We ran GGA-PBEsol on a two-dimensional (2D) nanosheet of Pt1 S2 and found that its electron affinity is 4.53 eV. When a neutral C interstitial in Nb3CN2 (Amm2) (30-atom cell, from the pure elements) is calculated with r2SCAN+D3(BJ)-ATM (remark: doubtful: it includes the strain energy of another functional's geometry), the formation energy is 2.79 eV. We ran PBE+D3(BJ) on neutral hydrogen at an interstitial site in rock-salt InN (32-atom cell, N-rich) (remark: doubtful: it includes the strain energy of another functional's geometry) and found that its formation energy is 1.42 eV. When In2 Te4 Zn1 (I-42m, tetragonal) is calculated with rSCAN (remark: doubtful: it includes the strain energy of another functional's geometry), the formation energy is -0.50 eV per atom. We ran LDA on the O4 Ti1 Zr1 (110) surface (C2/m, monoclinic) (3.7 Å film) and found that its electron affinity is 3.83 eV. We ran MACE-MPA-0 (machine-learned potential) on a neutral tungsten vacancy defect in Cr2 Si6 W1 (C222, orthorhombic) (36-atom cell, from the pure elements) and found that its formation energy is 2.60 eV. We ran GGA-PBEsol on the (11-20) surface of CsKPtCl3Br3 (R3m) (3.7 Å film) and found that its ionization potential is 6.31 eV. We ran LDA on AlGa5NP2As3 (Cm) and found that its formation energy is -0.36 eV per atom. We ran r²SCAN on the Ba1 Cd2 P2 (11-20) surface (P-3m1, trigonal) (4.5 Å film) and found that its mean distance to the nearest neighbour is 2.680 Å, its distance between the film's outermost nuclei is 2.219 Å and its shortest distance between two atoms is 2.550 Å. We ran WC on manganese substituting for copper (site 1 of 2) in famatinite-type Cu$_{3}$AsSe$_{4}$ (1 in 12) and found that its density of states within about 0.4 eV of the Fermi level is 0.415 states/eV per atom, its spin polarisation near the Fermi level is 3.86 %, its net spin moment of the cell is 3.35 μB and its largest spin moment on one atom is 3.792 μB. When Sn2CGe (Cm) is calculated with GGA-PBE, the lattice constant a is 13.05 Å, the lattice constant b is 3.955 Å and the lattice constant c is 11.46 Å. We ran vdW-DF on a neutral C vacancy (next to 1 Si) in GeSi3C3Sn (P3m1) (32-atom cell) and found that its density of states within about 0.4 eV of the Fermi level is 0.128 states/eV per atom. We ran MACE-MPA-0 (machine-learned potential) on O3 Si1 Zn1 (C2/m, monoclinic) and found that its volume is 9.7 Å³ per atom. Experimentally, O3 Si1 Zn1 (C2/c) has a volume of 11.05 Å³/atom (diffraction). We ran PW91 on Ba3 O9 Sn1 Zr2 (Cmmm, orthorhombic) (remark: doubtful: it includes the strain energy of another functional's geometry) and found that its formation energy is -3.04 eV per atom. We ran WC on the zinc-blende AlAs (110) surface (F-43m, cubic) (14.1 Å film) (remark: doubtful: it includes the strain energy of another functional's geometry) and found that its surface energy is 0.85 J/m². We ran GGA-PBEsol on Re substituting for W (next to 6 Ge and 4 Si) in WSiGe (Pmmn) (1 in 8) and found that its density of states within about 0.4 eV of the Fermi level is 0.212 states/eV per atom. When the Au2 Cu1 Sn3 (11-20) surface (R-3c, rhombohedral) (11.1 Å film) is calculated with GGA-PBE (remark: doubtful), the density of states within about 0.2 eV of the Fermi level is 0.462 states/eV per atom. When the 2H-SiC (10-10) surface (P6$_{3}$mc, hexagonal) (13.4 Å film, hydrogen-capped) is calculated with r²SCAN, the ionization potential is 5.12 eV. When Cr1 P2 V1 (Imm2, orthorhombic) is calculated with LDA (VWN), the density of states within about 0.2 eV of the Fermi level is 0.622 states/eV per atom and the mean Fermi velocity is 2.819 10⁵ m/s. We ran Stillinger-Weber (force field) on the S2 Se1 Zn3 (010) surface (Imm2, orthorhombic) (11.6 Å film) and found that its surface energy is 1.14 J/m². When the zinc-blende InSb (110) surface (F-43m, cubic) (9.3 Å film) is calculated with GGA-PBEsol, the electron affinity is 3.89 eV. In the lab, it shows an electron affinity of 4.59 eV (single crystal, (110) face, photoelectric threshold minus gap). When the Al1 N2 Sc1 (010) surface (C2/m, monoclinic) (7.6 Å film) is calculated with PW91, the electron affinity is 3.16 eV. When a neutral germanium vacancy defect (next to 2 Ge and 2 Si) in Ge4 Si5 Sn1 (Imm2, orthorhombic) (50-atom cell) is calculated with GGA-PBE, the theoretical gap between filled and empty levels is 0.000 eV. When a neutral oxygen vacancy defect (site 3 of 6) in Al2 Ga1 In1 O6 (Cm, monoclinic) (30-atom cell, from the pure elements) is calculated with SevenNet-0 (machine-learned potential) (remark: doubtful: it relaxed to a cell whose proportions differ from the given one's by over 8%), the formation energy is 4.54 eV.